r2SCAN+rVV10 run on Al4SnSe7 (space group Pmn21) finished: first-neighbor distance r(Al–Se) = 2.32 Å, first-neighbor distance r(Sn–Se) = 2.77 Å
hybrid DFT (HSE06) run on BaFe2F7 (space group P21/c) finished: calculated minimum direct band gap = 3.71 eV
DFT (r2SCAN) run on Cm5Nb2O12 (space group C2/m) finished: electron DOS mass m_de = 4.5 m_0, effective density of states at the conduction band edge at 300 K = 2.4e+20 per cm³, energy distance to the next-lowest conduction band with the same spin orientation = 0.46 eV, hole mass = 4.2 m_0, density of states effective mass of holes = 6.1 m_0, 300 K effective density of valence-band states N_V = 3.8e+20 per cm³
hybrid DFT (HSE06) run on K2U(BO3)2 (space group R-3m) finished: calculated minimum direct band gap = 3.09 eV
DFT (r2SCAN) run on Fe2CoSi (space group P4mm) finished: mean Bader charge on iron atoms = 0.06 e, mean Bader charge on cobalt atoms = -0.35 e, mean Bader charge on silicon atoms = 0.24 e
r2SCAN+rVV10 run on Li2Sr5Cl12 (space group C2/m) finished: first-neighbor distance r(Li–Cl) = 2.44 Å, first-neighbor distance r(Sr–Cl) = 2.79 Å
DFT (r2SCAN) run on Pt7CuBi2Sb2 (space group I4/mmm) finished: ρλ along the worst axis = 26.7 ×10⁻¹⁶ Ω m²
DFT (r2SCAN) run on Ba3Pd4Sn4 (space group Immm) (remark: metallic, and in good metals electrons carry most of the heat) finished: Pugh ratio (K/G) = 3.24, longitudinal sound velocity v_L = 3.41 km s⁻¹, transverse sound velocity = 1.60 km s⁻¹, average speed of sound = 1.80 km s⁻¹, T_D = 177 K, glass limit of κ_lat = 0.40 W/(m K)
DFT (r2SCAN) run on LaPtCuGe2 (space group P4/nmm) finished: elastic shear modulus = 50.2 GPa, E = 132 GPa, Poisson coefficient = 0.31, density = 9.52 g/cc, bulk modulus = 117 GPa, A^U = 0.30
DFT (r2SCAN) run on YbPdAl2 (space group Cmcm) finished: lightness in the CIE L*a*b* color space = 78, CIELAB red-green coordinate a* = 1, yellowness (b*) = 3, CIELAB chroma C* = 3
DFT (r2SCAN) run on CuIrAsO6 (space group C2/c), 193Ir nuclear gamma resonance (NGR) spectrum finished: Ir isomer shift relative to Ir metal = -0.05 mm/s
r2SCAN+rVV10 run on Y5TeSe5 (space group C2/m) finished: absorptive part of the interband relative permittivity at 3 eV = 1.5, absorptive part of the interband relative permittivity at 5 eV = 7.7
r2SCAN shifted to the HSE06 gap run on LiNbCoAl (space group F-43m) finished: refractive index in the long-wavelength limit = 4.80, ε_inf = 23.1, 589 nm refractive index = 7.35, direct optical absorption onset E_onset at 1 μm⁻¹ = 1.58 eV, calculated absorption onset relative to the band gap = 0.62 eV, direct optical absorption onset E_onset at 10 μm⁻¹ = 1.78 eV
hybrid DFT (HSE06) run on CsYbI3 (space group Pnma) finished: calculated minimum direct band gap = 3.51 eV, calculated E_g^SOC = 2.91 eV, calculated lowest direct energy gap with spin–orbit effects = 2.91 eV
r2SCAN+rVV10 run on Y2Ti2O5Te2 (space group I4/mmm) finished: lightness in the CIE L*a*b* color space = 59, CIELAB red-green coordinate a* = -3, yellowness (b*) = 0.00, CIELAB chroma C* = 3
DFT (r2SCAN) run on CaMg3Ag2 (space group P6_3/mmc) finished: width of the photon-energy range with hyperbolic dispersion = 0.00 eV, mean imaginary part of the interband dielectric function from 800 to 2500 nm = 29
r2SCAN+rVV10 run on TlTbIn2Cl6 (space group R3) finished: first-neighbor distance r(Tb–Cl) = 2.63 Å, first-neighbor distance r(In–Cl) = 2.98 Å, first-neighbor distance r(Tl–Cl) = 3.07 Å
DFT (r2SCAN) run on Cr2Co3Zn (space group P4/mmm) finished: calculated bandgap energy = 0.00 eV
r2SCAN + SOC run on C7H7N3 (space group Pca2_1) finished: valence-band spin splitting Δ_v = 0.00 meV, conduction band spin-splitting energy = 0.00 meV
r2SCAN+U+rVV10 run on CrF5 (space group P212121) finished: Cr 3d electron count per atom (filled states) = 3.6, occupied Cr 3d band center relative to the valence band maximum = -4.44 eV, F 2p electron count per atom (filled states) = 5.4, occupied F 2p band center relative to the valence band maximum = -3.08 eV
r2SCAN+rVV10 run on C15H15NO4 (space group P-1) finished: electron effective mass along [100] = 1.0 m_0
DFT (r2SCAN) run on afwillite (Ca3Si2O6(OH)2·2H2O) finished: average volume per atom = 10.2 Å3/atom; vs observed: volume = 10.23 Å³/atom (diffraction)
r2SCAN+rVV10 run on TiNbSe4 (space group C2/m) finished: Ti 3d PDOS at E_F (states/eV/Ti atom) = 0.74, Nb 4d PDOS at E_F (states/eV/Nb atom) = 1.04, Se 4p PDOS at E_F (states/eV/Se atom) = 0.16
r2SCAN + SOC run on BeCdSn2As4 (space group I-4) finished: spin-orbit split-off energy = 0.32 eV, valence-band spin splitting Δ_v = 0.00 meV, coefficient α of the SOC-induced valence-band spin splitting = 0.20 eV Å, conduction band spin-splitting energy = 0.00 meV, k-linear conduction-band spin-splitting coefficient = 0.22 eV Å